How well do first-principles methods describe K2NaRhF6 (Fm-3m)?

Lattice constant a
- calculated, HSE06: 8.404 Å
- calculated, PBEsol: 8.346 Å
- calculated, r²SCAN: 8.323 Å
- measured: 8.362 Å (elpasolite, powder)

Density
- calculated, r²SCAN: 3.66 g/cm³
- calculated, PBEsol: 3.635 g/cm³
- calculated, HSE06: 3.559 g/cm³
- measured: 3.57 g/cm³ (elpasolite, powder)

Volume
- calculated, PET-OMat-S+D3(BJ) (machine-learned potential): 14.85 Å³/atom
- calculated, r²SCAN: 14.45 Å³/atom
- calculated, HSE06: 14.84 Å³/atom
- calculated, r2SCAN+rVV10: 14.15 Å³/atom
- calculated, LDA: 13.59 Å³/atom
- calculated, PET-OMat-S (machine-learned potential): 15.33 Å³/atom
- calculated, PBEsol: 14.53 Å³/atom
- calculated, vdW-DF-cx: 14.78 Å³/atom
- calculated, PET-OMAD-S (machine-learned potential): 14.63 Å³/atom
- calculated, optB88-vdW: 14.61 Å³/atom
- calculated, CHGNet 0.3.0 (machine-learned potential): 15.4 Å³/atom
- measured: 14.62 Å³/atom (diffraction)